DFT results

| crystal | space group | case | theory | remark | result | lab value |
|---|---|---|---|---|---|---|
| monoclinic Li$_{5}$O$_{5}$Sb | C2/m | on the lattice of Li5BiO5 | r2SCANh | - | theoretical smallest valence-to-conduction band gap at the same k-point 4.584 eV | - |
| CaAl2SiO6 | Cc | - | r2SCAN meta-GGA | - | V/N 10.5 Å3/atom | - |
| hexagonal AuCd$_{4}$In$_{2}$Ir | P-6m2 | - | mBEEF | - | DOS near E$_{F}$ (about ±0.2 eV) 0.243 states/eV per atom | - |
| trigonal BaCa$_{2}$CuO$_{8}$Si$_{2}$ | P-3m1 | - | DFT (PBEsol) | - | V/N 12.3 Å3/atom | - |
| tetragonal LaMnSi | P4/nmm | - | BLYP | - | DOS near E$_{F}$ (about ±0.2 eV) 0.808 states/eV per atom; spin polarization near the Fermi level -65.84 %; maximum spin magnetic moment on a single atom 1.756 μB | ordered moment = 3.27 μB (powder, for Mn, 1.4 K, neutron diffraction) |
| UAgSb2 | P4/nmm | - | r2SCAN meta-GGA | - | theoretical band gap 0.00 eV | - |
| cubic Mn$_{3}$Sn | Fm-3m | -4.5% uniaxial strain along [001] | WC | not the ground state; doubtful | magnetic moment 0.26 Bohr magnetons per atom | - |
| monoclinic NbSe$_{5}$W | P2$_{1}$/m | - | rev-vdW-DF2 | - | V/N 21.7 Å3/atom | - |
| orthorhombic Ba$_{3}$Ge$_{4}$ | Immm | at 4.5 GPa | r2SCAN meta-GGA | - | a-axis length 4.149 Å; b-axis lattice constant 4.913 Å; c-axis length 19.07 Å; mass per unit volume 6.003 g/cc; average nearest-neighbor distance 2.873 Å; smallest first-neighbour distance of germanium 2.497 Å | - |
| In4AlSb5 | Cm | - | r2SCAN meta-GGA | - | harmonic mean of the directional hole effective masses 0.067 m0 | - |
| tetragonal AlCSc$_{2}$Y | P4/mmm | - | r2SCAN meta-GGA | - | V/N 20.0 Å3/atom | - |
| triclinic As$_{4}$Ta$_{3}$W | P-1 | - | DFT (PBEsol) | - | V/N 17.0 Å3/atom | - |